Calculated properties

formula & space group & case & experiment & functional & average volume per atom [A^3/atom] \\
\hline
FeTl$_{3}$ & P4$_{2}$/mnm & - & - & PET-OMat-S (machine-learned potential) & 25 \\
cuprous hexafluoroantimonate & R$\bar{3}$ & - & - & rev-vdW-DF2 & 14 \\
stannous sulfide & Imm2 & +1% uniaxial strain along [001] & unstrained SnS (Pnma): volume 24.19 Å³/atom (diffraction) & optB88-vdW & 26 \\
Pd$_{2}$In$_{3}$ & P$\bar{3}$m1 & -3% biaxial strain in the (10-10) plane & - & PET-OMAD-S (machine-learned potential) & 19 \\
ordered InP$_{0.5}$As$_{0.5}$ & P$\bar{4}$m2 & - & - & r2SCAN meta-GGA & 27 \\
In$_{6}$GaBi & P4/mmm & -3% biaxial strain in the (100) plane & - & MACE-MPA-0 (machine-learned potential) & 27 \\
Ta$_{3}$Ru$_{3}$AgAl & Pmm2 & - & - & r2SCAN meta-GGA & 16 \\
ZrRuSi & Pnma & +1.2% uniaxial strain along [001] & unstrained ZrRuSi (P-62m): volume 15.78 Å³/atom (diffraction) & SevenNet-0 (machine-learned potential) & 16 \\
Po$_{3}$As$_{2}$ & R$\bar{3}$m & - & - & rev-vdW-DF2 & 30 \\
Ti5MoRu4 & P4/mmm & - & - & r2SCAN meta-GGA & 15 \\
YLuN$_{2}$ & P$\bar{3}$m1 & at 4 GPa & - & DFT (PBEsol) & 13 \\
cubic antiperovskite Ba$_{3}$SnO & - & +3.6% biaxial strain in the (110) plane & unstrained Ba3SnO (Pm-3m): volume 32.34 Å³/atom (diffraction) & rSCAN & 34 \\
Sr5N2Se2 & C2/m & at 6 GPa & - & PET-OMat-S (machine-learned potential) & 24 \\
HfV2C & Cmcm & - & - & DFT (PBEsol) & 12 \\
Cr$_{4}$VN$_{3}$ & P6$_{3}$/mmc & - & - & DFT (PBEsol) & 10 \\
yttrium lutetium phosphide (Y4LuP5) & I4/m, #87 & - & - & PET-OMat-S (machine-learned potential) & 23 \\
InCuTiCl$_{6}$ & P312 & - & - & r2SCAN meta-GGA & 26 \\
NbAu6Ag & C2/m & -2.4% uniaxial strain along [001] & - & DFT (PBEsol) & 17 \\
CuPbH$_{6}$ & R$\bar{3}$m & - & - & DFT (PBEsol) & 9 \\
disodium selenate & Cmcm & - & Na2SeO4 (Fddd): volume 13.94 Å³/atom (diffraction) & DFT (PBEsol) & 14 \\
CaMg2Hf9C3 & P-3m1 & - & - & DFT (PBEsol) & 19 \\
CaTcF$_{6}$ & P312 & - & - & r2SCAN meta-GGA & 15 \\
Sn$_{3}$HfO$_{8}$ & C222 & - & - & DFT (PBEsol) & 14 \\
titanite-type CaGe$_{2}$O$_{5}$ & C2/c & - & CaGe2O5 (P1): volume 11.28 Å³/atom (diffraction) & HSE06 hybrid DFT & 11 \\